Simulation summary

PET-OMat-S+D3(BJ) (machine-learned potential) predicts that MgZnS2 [Pna21] has a ΔE_f of -1.18 eV atom⁻¹.

DFT-PBEsol gives Sr2H2O2ClBr [P3m1] a c13 of 21.60 GPa, a c33 of 61.68 GPa, a c44 of 10.85 GPa, a Poisson's ratio (Voigt–Reuss–Hill average) of 0.322, a v_L (polycrystal) of 4.051 km/s and a transverse wave speed c_T in a polycrystalline solid of 2.076 km/s.

DFT-PBEsol gives AlRh6Si4 [P-6m2] a lowest q = 0 optical phonon frequency ν_opt (minus sign if imaginary) of 63.72 cm-1, a phonon contribution to the basal-plane electrical resistivity at 300 K of 42.33 uOhm cm, a c-axis resistivity due to electron-phonon scattering at 300 K of 49.68 uOhm cm, an electron-phonon coupling strength λ of 0.464 and an electron mean free path λ (300 K) of 4.114 nm.

SevenNet-0 (machine-learned potential) predicts that LaYCu2Se4 [P-3m1] has a volume of 30.9 Å3/atom.

DFT (LDA) gives Cd3MnO4 [Pmmm, No. 47] a mean density of states in a window of roughly ±0.4 eV centred on E_F of 0.117 states/eV per atom and a largest on-site spin moment of 4.598 μB.

r²SCAN+SOC predicts that SnSc3 [P63/mmc, No. 194] has a mean density of states in a window of roughly ±0.2 eV centred on E_F of 1.651 states/eV per atom.

PET-OMat-S (machine-learned potential) gives CdZn5S4Se2 [P3m1] (at 1 GPa) a volume of 21.9 Å3/atom.

DFT-r2SCAN predicts that Al3Os4Si [P4/mmm, No. 123] (lattice fixed to that of Fe4Al3Si) (remark: doubtful: it relaxed to a cell whose proportions differ from the given one's by over 8%) has a mean density of states in a window of roughly ±0.2 eV centred on E_F of 0.430 states/eV per atom.

AM05 predicts that CuPt [Pm-3m, No. 221] has a volume of 13.1 Å3/atom.

DFT-PBEsol predicts that GeSe2 [I4/mcm, No. 140] has a volume of 21.5 Å3/atom.

DFT-r2SCAN gives GaHf2N [R3m, No. 160] (at p = 5 GPa) an a of 3.161 Å, a lattice parameter c of 20.81 Å, a density ρ of 12.19 g/cc, a mean NN distance of 2.375 Å, a minimum first-shell coordination distance d_min of Hf of 2.207 Å and a longest Hf–neighbour distance in the first coordination sphere of 2.241 Å.

PET-OMAD-S (machine-learned potential) gives Mn [Fm-3m, No. 225] a Poisson's ratio (Voigt–Reuss–Hill average) of 0.369, a v_L (polycrystal) of 6.601 km/s, a transverse wave speed c_T in a polycrystalline solid of 3.007 km/s and a Debye characteristic temperature from elastic data of 462.8 K. Experiment gives Mn (I-43m) a longitudinal speed of sound of 5.56 km/s (298 K) and a Debye temperature of 410 K (compiled low-temperature limit). Experiment gives Mn (complex cubic, I-43m) a transverse speed of sound of 3332 m/s (polycrystal). Experiment gives Mn (cubic) a Poisson's ratio of 0.24.

DFT (LDA) gives Au5Si [P-62m, No. 189] a mean density of states in a window of roughly ±0.2 eV centred on E_F of 0.343 states/eV per atom.

DFT-r2SCAN gives Ti3NbC3N [Amm2] an a of 3.076 Å, a b-axis lattice constant of 6.153 Å, a lattice parameter c of 8.685 Å, a density ρ of 5.790 g/cc and a mean NN distance of 2.159 Å.

r²SCAN-L gives delafossite InCuO2 [R-3m, No. 166] (+0.5% [0001] uniaxial strain) a theoretical min. direct gap of 0.922 eV.

DFT (LDA) gives ZnHg2MgSe4 [R3m, No. 160] (+2.4% [0001] uniaxial strain) a volume of 26.2 Å3/atom.